First-principles data

rVV10 predicts that the (100) surface of In2S2Se (C2) (4.9 Å film) has an IP of 6.10 eV.
PBEsol predicts that an isolated sheet of 2H-WS2 (P6_3/mmc) (3-layer) has a calculated direct gap Eg,dir of 1.840 eV. In the lab, WS2 (P63/mmc) shows a smallest direct gap of 1.97 eV (roughly, as the A exciton's energy, at an unstated temperature, by spectroscopic ellipsometry, on exfoliated multilayer flakes).